Computed values

Calculations on Cr3V2 (I4/mmm, No. 139) (-1% isotropic strain within the (110) plane) with PBEsol yield a softest optical mode frequency at q = 0 (negative if unstable) of 134.8 cm⁻¹.
With r2SCAN, we obtain for CuRhYZn (F-43m, No. 216) an enthalpy of formation of -0.37 eV per atom.
Calculations on NaCl-type GaTe (uniaxial strain ε = -2% along [111]) with PBEsol yield a V/N of 24.3 Å³/atom. In experiments on unstrained GaTe (C2/m), the volume is 29.94 Å³/atom (diffraction).
With HSE06, we obtain for Pb3SSeTe2Zn (Pm, No. 6) (uniaxial strain ∥ [001]: +2.4%, transverse dimensions constant) a calculated direct gap Eg,dir of 1.387 eV, an energy relative to the unstrained structure of 2.316 meV atom⁻¹ and a uniaxial normal stress (compression negative) of 0.933 GPa.